First-principles data

Crystal & Space group & measured & Functional & Mean atomic volume [Å^3/atom] \\
\hline
HgCd$_{2}$F$_{6}$ & I4/mmm & - & HSE06 & 13.6 \\
kawazulite (Bi$_{2}$Te$_{2}$Se) & - & - & r2SCAN+rVV10 & 33.1 \\
NaSbS$_{2}$ & Pna2$_{1}$ & NaSbS2 (P-1): volume 23.95 Å³/atom (diffraction) & HSE06+D3 & 22.8 \\
Ba2Fe2O5 & P21 & - & r²SCAN & 16.1 \\
RhIr$_{2}$Te$_{3}$Cl$_{3}$ & C2/m & - & r2SCAN+D4 & 24.5 \\
LaCoSn & Pnma & - & PBE & 22.4 \\
Nb$_{5}$Si$_{4}$ & Cmce & - & r²SCAN & 16.2 \\
CuCr$_{2}$Se$_{3}$Cl & Ima2 & - & r²SCAN & 20.2 \\